Computed values

DFT-PBEsol predicts that Ag3Cu2NiAl2 [#38] has a volume of 14.0 Å³ per atom.
DFT-PBE gives CLYC (Cs2LiYCl6) (-2.4% strain along the [001] axis, no transverse cell relaxation) a calculated band gap of 4.92 eV. In experiments on unstrained Cs2LiYCl6 (Fm-3m), the band gap is 7.5 eV (estimate from optical spectroscopy).
DFT-PBEsol predicts that Y2GaN3 [#139] (lattice parameters set to Y2InN3 values) has an elastic constant C33 of 168.2 GPa and an elastic constant C44 of 102.0 GPa.
DFT-PBE predicts that vacancy-ordered double perovskite Cs2SnCl6 (-1% isotropic strain within the (001) plane) has a volume of 34.7 Å³ per atom. Experiment gives unstrained Cs2SnCl6 (Fm-3m) a volume of 30.77 Å³/atom (diffraction).